DFT results

Cd4SeTe3 (Cm, #8) | DFT-r2SCAN | mean atomic volume: 33.6 A^3/atom
Rb2SrSnIBr5 (Pmmm, #47), at 2 GPa | PET-MAD-S 1.6+D3(BJ) (machine-learned potential) | mean atomic volume: 38.1 A^3/atom
Pb3Pt2S4Se (Cm, #8) | MACE-MPA-0 (machine-learned potential) | mean atomic volume: 23.5 A^3/atom
Pb3Si3N8 (P-6, #174) | DFT-PBEsol | mean atomic volume: 13.7 A^3/atom
CaF2-type CoSi2 | DFT (LDA) | mean atomic volume: 12.3 A^3/atom; vs measured: volume = 12.87 Å³/atom (diffraction)
HfZr2O6 (P-3m1, #164) | rSCAN | mean atomic volume: 10.8 A^3/atom
CuPt-ordered InGaAs2 (R3m, #160) | DFT-PBE | mean atomic volume: 26.9 A^3/atom
WGe2 (I4/mmm) | PET-OMAD-S (machine-learned potential) | mean atomic volume: 14.9 A^3/atom